Cd4SnGeO8 (C2/m), +1.5% biaxial strain in the (010) plane, other dimensions held by MACE-MPA-0 (machine-learned potential) → frequency of the lowest Γ-point optical mode (negative values denote imaginary frequencies) 63.99 cm-1
InP (indium phosphide), +3.6% shear, axes [110] and [001] by r2SCAN meta-GGA → frequency of the lowest Γ-point optical mode (negative values denote imaginary frequencies) 292.0 cm-1
Bi2RbKS4 (C2, #5) by PET-OMAD-S (machine-learned potential) → frequency of the lowest Γ-point optical mode (negative values denote imaginary frequencies) 45.19 cm-1
Co2ZrHfAs2 (P-4m2, #115) by BEEF-vdW → frequency of the lowest Γ-point optical mode (negative values denote imaginary frequencies) 120.1 cm-1
Al2In2SbAs3 (P-4m2, #115), -0.75% [001] uniaxial strain by r2SCAN meta-GGA → frequency of the lowest Γ-point optical mode (negative values denote imaginary frequencies) 39.64 cm-1
MgAg2GeSe4 (I-4), -0.8% uniaxial strain along [100] by PET-MAD-S 1.6 (machine-learned potential) → frequency of the lowest Γ-point optical mode (negative values denote imaginary frequencies) 21.82 cm-1
InTlNa2Br4 (P2/m, #10), +1.5% [100] uniaxial strain by HSE06 hybrid DFT → frequency of the lowest Γ-point optical mode (negative values denote imaginary frequencies) 29.76 cm-1
RhZrLiGe (F-43m, #216) by PET-OMAD-S (machine-learned potential) → frequency of the lowest Γ-point optical mode (negative values denote imaginary frequencies) 171.6 cm-1, directionally averaged lattice thermal conductivity κL at 300 K 8.840 W/m·K, direction-averaged lattice contribution to the thermal conductivity at 300 K with every element isotopically pure 9.341 W/m·K
BiPdOs (F-43m, #216) by DFT (PBEsol) → frequency of the lowest Γ-point optical mode (negative values denote imaginary frequencies) 145.3 cm-1
Zr2N2Te (P63/mmc, #194), biaxial ε∥ = -1%, (0001) plane by DFT (PBEsol) → frequency of the lowest Γ-point optical mode (negative values denote imaginary frequencies) 69.70 cm-1
TiPtAl (P63/mmc) by r2SCAN meta-GGA → frequency of the lowest Γ-point optical mode (negative values denote imaginary frequencies) 87.89 cm-1
La2GaSi2Ge (P-6m2) by PET-OMat-S (machine-learned potential) → frequency of the lowest Γ-point optical mode (negative values denote imaginary frequencies) -49.99 cm-1
open-framework silicon (Si24), -0.8% [010] uniaxial strain by GFN1-xTB (tight binding) → frequency of the lowest Γ-point optical mode (negative values denote imaginary frequencies) 46.44 cm-1
hexagonal zirconium monoxide, +1.6% [1-100] uniaxial strain by PET-MAD-S 1.6 (machine-learned potential) → frequency of the lowest Γ-point optical mode (negative values denote imaginary frequencies) 197.0 cm-1
Mg3Sn3S5Te (P3m1, #156) by r2SCAN meta-GGA → frequency of the lowest Γ-point optical mode (negative values denote imaginary frequencies) -25.56 cm-1
VPt (P4/mmm) by MEAM (force field) → frequency of the lowest Γ-point optical mode (negative values denote imaginary frequencies) 250.6 cm-1
V2AlC (vanadium aluminum carbide) (R-3m, #166) by DFT (PBEsol) → frequency of the lowest Γ-point optical mode (negative values denote imaginary frequencies) 177.0 cm-1
HfMnCuRh (F-43m) by HSE06 hybrid DFT → frequency of the lowest Γ-point optical mode (negative values denote imaginary frequencies) 125.0 cm-1
BiPbPtO6 (P312, #149), biaxial ε∥ = -1.2%, (0001) plane by r2SCAN meta-GGA → frequency of the lowest Γ-point optical mode (negative values denote imaginary frequencies) 72.31 cm-1
GaIn4As5 (Imm2, #44) by r2SCAN meta-GGA → frequency of the lowest Γ-point optical mode (negative values denote imaginary frequencies) 47.68 cm-1
LaScO3 (lanthanum scandate) (P63/mmc, #194) by DFT (PBEsol) → frequency of the lowest Γ-point optical mode (negative values denote imaginary frequencies) 77.94 cm-1, mean electronic dielectric constant ε∞ 4.491, long-wavelength refractive index n∞ averaged over polarisation directions 2.119, Δn (ne − no) 0.044; vs expt.: LaScO3 (Pnma): refractive index 2.15 (film, ellipsometry at 400 nm)
MoP2 (molybdenum diphosphide) (Cmc21, #36) by r2SCAN meta-GGA → frequency of the lowest Γ-point optical mode (negative values denote imaginary frequencies) 216.7 cm-1
As2OSe2 (C2/m, #12) by DFT-LDA → frequency of the lowest Γ-point optical mode (negative values denote imaginary frequencies) -87.13 cm-1
alpha-quartz silica, at 4 GPa by r2SCAN meta-GGA → frequency of the lowest Γ-point optical mode (negative values denote imaginary frequencies) 145.6 cm-1, directionally averaged lattice thermal conductivity κL at 300 K 12.00 W/m·K, κ_lat ⊥ c at 300 K 8.475 W/m·K, c-axis lattice thermal conductivity at 300 K 19.04 W/m·K, direction-averaged lattice contribution to the thermal conductivity at 300 K with every element isotopically pure 12.04 W/m·K; vs expt.: SiO2 (low quartz, P3121) at ambient pressure: thermal conductivity 6.5 W/(m K) (single crystal, in the basal plane, 298 K); SiO2 (quartz, P3121) at ambient pressure: thermal conductivity 8.8 W/(m K) (283 K, soil constituent), thermal conductivity 11 W/(m K) (single crystal, along c, 273 to 290 K)
MgSr2N6C6O6 (R-3, #148) by HSE06 hybrid DFT → frequency of the lowest Γ-point optical mode (negative values denote imaginary frequencies) 100.5 cm-1
BiAuCa2 (Fm-3m, #225), -2.25% equibiaxial strain in (001), other strain components zero by SOGGA → frequency of the lowest Γ-point optical mode (negative values denote imaginary frequencies) 41.90 cm-1
BaBO3 (P1, #1), at 1.5 GPa by DFT (PBEsol) → frequency of the lowest Γ-point optical mode (negative values denote imaginary frequencies) 51.63 cm-1, mean electronic dielectric constant ε∞ 3.062, long-wavelength refractive index n∞ averaged over polarisation directions 1.750
ThSiSe (I4/mmm, #139), +3% shear, axes [110] and [001] by PET-MAD-S 1.6 (machine-learned potential) → frequency of the lowest Γ-point optical mode (negative values denote imaginary frequencies) -89.89 cm-1
α′-InAg3, +1.12% shear, axes [001] and [110] by DFT (PBEsol) → frequency of the lowest Γ-point optical mode (negative values denote imaginary frequencies) 96.75 cm-1
BAl3P3As (Pmm2, #25) by DFT-LDA → frequency of the lowest Γ-point optical mode (negative values denote imaginary frequencies) 80.87 cm-1
GaCl (gallium monochloride) (Cmcm, #63), +0.8% [001] uniaxial strain by rVV10 → frequency of the lowest Γ-point optical mode (negative values denote imaginary frequencies) 50.07 cm-1
AgYSrSe3 (Cmcm, #63) by HSE06 hybrid DFT → frequency of the lowest Γ-point optical mode (negative values denote imaginary frequencies) 39.46 cm-1